First-principles data

ZrPd5Ag2 in I4/mmm, neutral Ag-on-Zr antisite, 32-atom cell by DFT-r2SCAN → average nearest-neighbor outward relaxation at the defect site 0.014 Å, maximum atomic displacement in the host lattice 0.024 Å
CdHgZnSe$_{3}$ in Cm by SCAN+rVV10 → directionally averaged hole effective mass (harmonic mean) 0.116 m_e
PdFe$_{6}$ in C2/m by SevenNet-0 (machine-learned potential) → cell volume per atom 12 Å³/atom
scandium(III) sulfide (Sc$_{2}$S$_{3}$) in Fddd, substitutional Sb on the S site (site 2 of 2), 1 in 24 by r²SCAN+D3(BJ) → substitution energy 4.0 eV
Nb$_{3}$Si$_{2}$ in P4/mbm, substitutional Sn on the Nb site (4-fold site), 1 in 18 by r²SCAN-L → near-Fermi-level density of states (DOS, window half-width ≈ 0.4 eV) 0.528 states/eV per atom
NbAu$_{4}$, film with its surfaces parallel to the (0001) planes, about 12 Å thick ({111} on the underlying cubic axes), with Hg for the outermost Au by PBEsol+DMFT → largest persistent d-electron local moment in the paramagnet 0.139 μB, instantaneous d-shell moment (maximum over sites) 1.754 μB, ratio of the quasiparticle effective mass to the band mass 1.081
CaBi2HfO6 in R3, Sb substituting for Bi (site 2 of 2), 1 in 6 by DFT-PBEsol → substitution energy 0.2 eV
InGa$_{3}$As$_{4}$ in P3m1, neutral vacancy on the Ga sublattice (site 2 of 3), 32-atom cell, from the pure elements by PBEsol+D3 (remark: doubtful: it includes the strain energy of another functional's geometry) → formation enthalpy 3.2 eV
Hf$_{6}$ZrTiN$_{2}$ in Fm-3m by SevenNet-0 (machine-learned potential) → formation enthalpy -0.8 eV atom⁻¹
CaGe$_{2}$As$_{2}$ in R-3m, 2D sheet, 1 layer by r²SCAN+rVV10 → theoretical electronic band gap 1.1 eV
Cs$_{2}$TlAs (010) surface in Amm2, 8.4 Å film by DFT-HSE06 → theoretical electronic band gap 0.4 eV
tetragonal zircon BiVO4 in I41/amd, Br substituting for O, 1 in 24 by DFT-HSE06 → lattice parameter c 6.523 Å, mean dopant–nearest-neighbour distance 2.344 Å, atomic volume change ΔΩ/Ω$_{0}$ 7.869 %
monoclinic wolframite scandium niobate, substitutional Au on the Sc site, 1 in 4 by DFT-PBEsol (remark: doubtful: the cell isn't fully relaxed) → theoretical largest gap near E$_{F}$ 1.466 eV, theoretical gap between the highest occupied and lowest unoccupied levels 0.000 eV [lab value: undoped ScNbO4 (monoclinic wolframite-type, P2/c): band gap 4.8 eV (powder, UV-vis diffuse reflectance)]
InAl3As3Sb in P3m1 by DFT-HSE06 → theoretical minimum direct band gap 1.069 eV
SbSeCl in P6$_{3}$mc, 2D sheet, 3 layers by HSE06+D3 → average nearest-neighbor distance 2.790 Å, z$_{max}$ − z$_{min}$ of the atomic positions 15.94 Å, average layer-to-layer distance 6.369 Å
In$_{2}$AlAs$_{3}$ in Pm, substitutional Fe on the Al site (site 1 of 2), 1 in 4 by DFT (LDA) (remark: doubtful: the moment doesn't fit the electron count, so bands are partly filled on this k-mesh) → theoretical gap between the highest occupied and lowest unoccupied levels 0.000 eV
TaCu$_{2}$Al (110) surface in P4/mmm, 4.0 Å film by DFT-HSE06 (remark: doubtful) → near-Fermi-level density of states (DOS, window half-width ≈ 0.2 eV) 0.359 states/eV per atom
MoRh$_{4}$Pt$_{4}$ in I4/mmm, neutral antisite Rh on the Pt sublattice, 27-atom cell by DFT-r2SCAN → near-Fermi-level density of states (DOS, window half-width ≈ 0.4 eV) 0.928 states/eV per atom
delta-FeAl$_{3}$Si$_{2}$ in Pbcn, substitutional Ga on the Al site (10-fold site), 1 in 12 by vdW-DF-C09 (remark: doubtful: it includes the strain energy of another functional's geometry) → substitution energy 0.3 eV
Fe$_{2}$Co$_{3}$Ni$_{2}$ (100) surface in C2/m, 11.5 Å film by DFT-PBEsol → surface energy γ 2.9 J/m2
MgZn$_{3}$S$_{3}$Te in P3m1 by DFT-HSE06 → theoretical largest gap near E$_{F}$ 1.329 eV, theoretical gap between the highest occupied and lowest unoccupied levels 1.329 eV
Pt3RhAl4 in Im-3m by DFT-PBEsol (remark: doubtful: the cell and its end members may not have kept one structure) → RhAl–PtAl mixing energy (Pm-3m endmembers as reference) 15.56 meV per atom
Sc2Sb2Se3Te3 in Cm, sheet, 1 layer by r²SCAN+rVV10 (remark: doubtful) → E$_{vac}$ − E$_{VBM}$ 5.1 eV
SrSn4 in C2/c, Pb substituting for Sn (11-fold site), 1 in 24 by DFT (LDA) → near-Fermi-level density of states (DOS, window half-width ≈ 0.4 eV) 0.488 states/eV per atom
SmSF in P4/nmm, (100) surface, 3.9 Å film by HISS (remark: doubtful) → theoretical electronic band gap 3.3 eV [lab value: bulk SmSF (P4/nmm): band gap 2.53 eV (optical absorption edge)]
MgAgCu$_{2}$ (100) surface in I-4m2, 3.8 Å film by DFT-PBEsol → near-Fermi-level density of states (DOS, window half-width ≈ 0.2 eV) 0.408 states/eV per atom
Cu$_{3}$AsS$_{4}$ in Pmn2$_{1}$ by DFT-r2SCAN → unit cell dimension a 7.374 Å, unit-cell parameter b 6.407 Å, lattice parameter c 6.127 Å [lab value: a = 7.399, b = 6.428, c = 6.145 Å (diffraction, on the paper's own axes)]
Ca$_{2}$SnTe$_{3}$ (11-20) surface in P-3m1, 4.5 Å film by TASK → E$_{vac}$ − E$_{CBM}$ 2.0 eV
CaMg2Rh in Pnma, neutral Ca vacancy, 32-atom cell, from the pure elements by AM05 (remark: doubtful: it includes the strain energy of another functional's geometry) → formation enthalpy 2.3 eV
monoclinic silver carbonate, substitutional Zn on the C site, 1 in 6 by DFT-HSE06 → theoretical largest gap near E$_{F}$ 1.305 eV, theoretical gap between the highest occupied and lowest unoccupied levels 0.037 eV [lab value: undoped Ag2CO3 (monoclinic, P21/m): band gap 2.5 eV]
TaRu3 in P63/mmc, neutral Ru vacancy, 24-atom cell by optB88-vdW → near-Fermi-level density of states (DOS, window half-width ≈ 0.4 eV) 1.095 states/eV per atom
HfNb$_{2}$IrO$_{8}$ (010) surface in Cmmm, 10.2 Å film by DFT-PBEsol (remark: doubtful: the run may have ended in a false, metastable or unconverged electronic or spin state) → E$_{vac}$ − E$_{F}$ 4.6 eV